First-principles data

According to r2SCAN, Ag2 Ca1 O4 in I4_1/a, #88 (remark: without LO-TO splitting) has a highest optical phonon frequency at Γ of 610 cm-1.

According to PBEsol, Mo1 O5 W1 in Amm2, #38 (remark: without LO-TO splitting) has a highest optical phonon frequency at Γ of 763 cm-1.

According to HSE06, ordered Zr2CS0.5Se0.5 in P-6m2, #187 (remark: without LO-TO splitting) has a highest optical phonon frequency at Γ of 578 cm-1.

According to PBEsol, InGaZnO4 in R3m (remark: without LO-TO splitting) has a highest optical phonon frequency at Γ of 626 cm-1.

At the rev-vdW-DF2 level, As1 Nb1 S1 in Immm, #71 (under uniaxial strain of +3% in the [001] direction) (remark: without LO-TO splitting) shows a highest optical phonon frequency at Γ of 306 cm-1.

According to HSE06, silicon carbide (SiC) in P3m1, #156 (biaxial ε∥ = +3%, (11-20) plane) (remark: without LO-TO splitting) has a highest optical phonon frequency at Γ of 895 cm-1. Experimentally, unstrained SiC (3C (zinc blende), F-43m) has a highest zone-centre phonon of 797.5 cm⁻¹ (292 K, FTIR reflectance).

According to SevenNet-l3i5 (machine-learned potential), TaNi2B2 in I4/mmm (remark: without LO-TO splitting) has a highest optical phonon frequency at Γ of 815 cm-1.

According to GFN1-xTB (tight binding), indium nitride (InN) in F-43m, #216 (biaxial ε∥ = -1.5%, (110) plane) (remark: without LO-TO splitting) has a highest optical phonon frequency at Γ of 434 cm-1. As measured, InN (F-43m) has a highest zone-centre phonon of 457 cm⁻¹ (film, Raman scattering).

At the PBEsol level, ZrO2 in P42/nmc (remark: without LO-TO splitting) shows a highest optical phonon frequency at Γ of 640 cm-1. In the lab, it shows a highest zone-centre phonon of 648 cm⁻¹ (tetragonal, powder, Raman spectroscopy).

At the r2SCAN level, In2 Pt3 W1 in P4/mmm, #123 (remark: without LO-TO splitting) shows a highest optical phonon frequency at Γ of 155 cm-1.

At the WC level, Ba1 N2 Si1 in I-42d, #122 (remark: without LO-TO splitting) shows a highest optical phonon frequency at Γ of 947 cm-1.

According to PBEsol, Cr2 Mn1 in Cmcm, #63 (remark: without LO-TO splitting) has a highest optical phonon frequency at Γ of 336 cm-1.